Simulation summary

rutile titanium dioxide (#136), Nb_{Ti}, 1 in 8
functional: r2SCAN
remark: doubtful
net spin magnetisation per cell: 0.401 μ_B
largest atomic spin magnetic moment: 0.067 μ_B

Janus SnSSe (#156), As_{Se}, 11.1% As
functional: rev-vdW-DF2
net spin magnetisation per cell: 0.993 μ_B
largest atomic spin magnetic moment: 0.165 μ_B

chromium niobate (CrNbO₄) (#119), (100) facet, 3.9 Å film
functional: PBEsol
average nearest-neighbor distance ⟨dNN⟩: 1.875 Å
geometric slab thickness excluding atomic radii: 2.798 Å
shortest interatomic contact: 1.803 Å

sodium yttrium sulfide (NaYS₂) (#166)
functional: LDA
calculated largest eigenvalue gap in the neighborhood of the Fermi level: 2.088 eV
calculated gap between the highest occupied and lowest unoccupied levels: 2.088 eV
measured: NaYS2 (R-3m): band gap 4.01 eV (doped, band edge in photoluminescence excitation)